Task: estimate the rSCAN result for Pt2Co21B6 [Fm-3m].
Answer: mean density of states in a window of roughly ±0.4 eV centred on E$_F$ 0.948 states/eV per atom, spin polarization near the Fermi level -63.95 % and max. atomic spin moment m$_s$ 2.022 μB

Q: What does DFT (LDA) give for tetragonal Sr$_2$MnCoO$_6$ (strontium manganese cobalt oxide) [P4/mmm, tetragonal]?
A: The magnetic moment is 0.49 μB per atom.

Q: What does DFT-PBE give for tetragonal Cu$_2$InAlS$_4$ (copper indium aluminum sulfide) [I$\bar{4}$, tetragonal] (biaxial ε$_∥$ = +2%, (001) plane)?
A: The strain energy is 3.727 meV/atom and the mean in-plane stress σ$_∥$ (positive = tensile) is 1.500 GPa.

Q: What does PBE0 give for monoclinic Cu$_3$Sc$_2$AlO$_6$ (copper scandium aluminum oxide) [C2/m, monoclinic] (at the lattice parameters of Cu$_3$In$_2$AlO$_6$)?
A: The computed bandgap is 4.26 eV.

Q: What does DFT-PBE give for wurtzite indium(III) antimonide (biaxial ε$_∥$ = -1.6%, (0001) plane)?
A: The strain energy is 4.902 meV/atom and the mean in-plane stress σ$_∥$ (positive = tensile) is -1.382 GPa.

Task: estimate the DFT-PBE result for rhombohedral Ga$_4$AlAs$_2$Sb$_3$ [R3m, rhombohedral].
Answer: volume per atom 27.6 Å³ per atom

Task: estimate the optB88-vdW result for Li2PtGa [F-43m].
Answer: mean density of states in a window of roughly ±0.2 eV centred on E$_F$ 0.347 states/eV per atom and mean Fermi speed 8.453 10⁵ m/s

Task: estimate the DFT-PBE result for W3Ag [P2/m] (+1% biaxial strain in the (001) plane).
Answer: mean density of states in a window of roughly ±0.2 eV centred on E$_F$ 0.659 states/eV per atom, strain energy 3.199 meV/atom and mean in-plane stress σ$_∥$ (positive = tensile) 3.163 GPa

Task: estimate the TASK result for antifluorite lithium telluride.
Answer: computed bandgap 4.04 eV

Q: What does DFT-PBEsol give for tetragonal CeRuPO [P4/nmm, tetragonal] (pressure: 20 GPa) (remark: doubtful)?
A: The magnetic moment is 0.00 μB per atom.
In experiments on CeRuPO (tetragonal ZrCuSiAs type, P4/nmm) at ambient pressure, the saturation moment per atom is 0.1075 μB (single crystal, along c, 2 K, SQUID magnetization).

Q: What does DFT-PBEsol give for monoclinic Ta$_3$VO$_{10}$ (tantalum vanadium oxide) [Pm, monoclinic] (biaxial ε$_∥$ = +0.75%, (100) plane) (remark: doubtful)?
A: The minimum first-shell distance around Ta is 1.862 Å and the strain along the (100) plane normal is -0.448 %.

Task: estimate the HSEsol result for cubic tungstic oxide (biaxial ε$_∥$ = -0.8%, (110) plane).
Answer: computed direct band gap 2.760 eV
As measured, unstrained WO3 (P21/c) has a smallest direct gap of 3.5 eV (direct optical gap, photoelectrochemical).

Task: estimate the DFT-r2SCAN result for rhombohedral LiBSe$_2$ [R3m, rhombohedral].
Answer: volume per atom 18.2 Å³ per atom

Task: estimate the DFT-PBEsol result for hexagonal intermetallic Cu$_6$Ir$_3$Pt [P$\bar{6}$m2, hexagonal] (biaxial ε$_∥$ = +1.2%, (0001) plane).
Answer: lattice parameter a 2.680 Å, c lattice constant 20.98 Å, ρ 14.68 g/cc, average nearest-neighbor distance ⟨d$_{NN}$⟩ 2.561 Å, minimum first-shell distance around Cu 2.509 Å and longest Cu–neighbour distance in the first coordination sphere 2.680 Å

Q: What does DFT-PBE give for orthorhombic Ge$_5$Sn$_3$ [Amm2, orthorhombic] (pressure: 5 GPa)?
A: The computed bandgap is 0.00 eV.

Q: What does DFT-PBE give for monoclinic Cd$_4$HgZnTe$_6$ (cadmium mercury zinc telluride) [Cm, monoclinic] (pressure: 4 GPa)?
A: The volume per atom is 32.2 Å³ per atom.

Task: estimate the MACE-MPA-0 (machine-learned potential) result for fluorite HfH2 [Fm-3m] (remark: without LO-TO splitting).
Answer: highest-frequency Γ mode without LO–TO splitting 1280 cm-1

Task: estimate the DFT-PBEsol result for cubic intermetallic AuGa$_3$ [Pm$\bar{3}$n, cubic] (pressure: 5 GPa) (remark: doubtful).
Answer: mean density of states in a window of roughly ±0.2 eV centred on E$_F$ 0.385 states/eV per atom

Task: estimate the DFT-PBEsol result for tetragonal intermetallic Fe$_2$PdNi [P4/mmm, tetragonal] ((001) in-plane biaxial strain of +3%, no out-of-plane cell relaxation).
Answer: average nearest-neighbor distance ⟨d$_{NN}$⟩ 2.616 Å, minimum first-shell distance around Fe 2.616 Å and longest Fe–neighbour distance in the first coordination sphere 2.633 Å

Task: estimate the DFT-PBEsol result for hexagonal Sn$_3$Ge$_3$N$_8$ [P$\bar{6}$, hexagonal] (biaxial ε$_∥$ = -3%, (0001) plane).
Answer: volume per atom 13.5 Å³ per atom

Q: What does DFT-PBEsol give for SrCaSn2O6 [P4/mmm]?
A: The ρ is 5.791 g/cc, the average nearest-neighbor distance ⟨d$_{NN}$⟩ is 2.184 Å, the lattice parameter a is 4.044 Å, the c lattice constant is 8.086 Å and the mean bond length between the Sn site and its 6 nearest neighbours is 2.022 Å.

Q: What does PET-MAD-S 1.6 (machine-learned potential) give for tetragonal intermetallic ZnCu$_2$ [I4/mmm, tetragonal] (biaxial ε$_∥$ = -1%, (001) plane) (remark: without LO-TO splitting)?
A: The highest-frequency Γ mode without LO–TO splitting is 202 cm-1.

Q: What does GLLB-SC give for tetragonal H$_2$O (water) [P4$_2$nm, tetragonal] (+1.2% [001] uniaxial strain)?
A: The computed direct band gap is 9.848 eV.
In the lab, unstrained H2O (ice, P63/mmc) shows an optical gap of 7.4 eV (ultraviolet absorption edge).

Task: estimate the DFT (LDA) result for trigonal Ga$_2$CS [P3m1, trigonal] (biaxial ε$_∥$ = +2.4%, (10$\bar{1}$0) plane).
Answer: volume per atom 16.0 Å³ per atom